DFT results

Within DFT (r2SCAN), ZnAlSbTe (R3m) is found to have a bulk modulus B_0 of 52 GPa.
Within r²SCAN+U, triclinic Sr4Ca3Co4Sn(PO4)8 (P1) is found to have a bulk modulus B_0 of 81 GPa.
orthorhombic SrCd4Sn2 (Cmmm) was studied in DFT (r2SCAN), where its bulk modulus B_0 equals 48 GPa.
Within DFT (r2SCAN), PbNi4O8 (P-1) is found to have a bulk modulus B_0 of 98 GPa.
Within DFT (r2SCAN), epsilon-Ag2V4O11 is found to have a bulk modulus B_0 of 90 GPa.
rhombohedral Cd3ClF5 (R-3m) was studied in r²SCAN+rVV10, where its bulk modulus B_0 equals 55 GPa.
Within DFT (r2SCAN), monoclinic NiPdSi2 (P2_1/m) is found to have a bulk modulus B_0 of 172 GPa.
Pb27Ti2WO33 (P1) was studied in r²SCAN+rVV10, where its bulk modulus B_0 equals 42 GPa.
MnPd8Te2 (C2/m) was studied in DFT (r2SCAN), where its bulk modulus B_0 equals 132 GPa.
B2 YCd (Pm-3m) was studied in DFT (r2SCAN), where its bulk modulus B_0 equals 62 GPa.
Within DFT (r2SCAN), Ruddlesden-Popper Ba2ZrO4 is found to have a bulk modulus B_0 of 117 GPa.
Within DFT (r2SCAN), orthorhombic Ba2Rh3 (Cmce) is found to have a bulk modulus B_0 of 61 GPa.
rhombohedral ZnSiF6 (R-3) was studied in DFT (r2SCAN), where its bulk modulus B_0 equals 39 GPa.
Within r²SCAN+rVV10, Cu2HgGeTe3S (Cm) is found to have a bulk modulus B_0 of 59 GPa.
Rb3BAs2 (C2/c) was studied in DFT (r2SCAN), where its bulk modulus B_0 equals 17 GPa.
Within DFT (r2SCAN), NiAs-type MnSb (P6_3/mmc) is found to have a bulk modulus B_0 of 54 GPa.
TaNiB2 (Pnma) was studied in r²SCAN+rVV10, where its bulk modulus B_0 equals 307 GPa.
weberite Ca2Sb2O7 was studied in r²SCAN+rVV10, where its bulk modulus B_0 equals 160 GPa. In the lab, Ca2Sb2O7 (Imma) shows a bulk modulus of 154.6 GPa (295 K, high-pressure X-ray diffraction to 9.23 GPa).
Sr3WO6 (R-3) was studied in DFT (r2SCAN), where its bulk modulus B_0 equals 103 GPa.
otavite (CdCO3) (R-3c) was studied in r²SCAN+rVV10, where its bulk modulus B_0 equals 111 GPa. In the lab, CdCO3 (R-3c) shows a bulk modulus of 97 GPa.
Within DFT (r2SCAN), orthorhombic Ti5VRh6 (Immm) is found to have a bulk modulus B_0 of 205 GPa.
Within DFT (r2SCAN), orthorhombic Y2Rh2Al (Immm) is found to have a bulk modulus B_0 of 112 GPa.
Within DFT (r2SCAN), tetragonal Fe13Ag3 (P4/mmm) is found to have a bulk modulus B_0 of 156 GPa.
NiCd2In (P63/mmc) was studied in r²SCAN+rVV10, where its bulk modulus B_0 equals 93 GPa.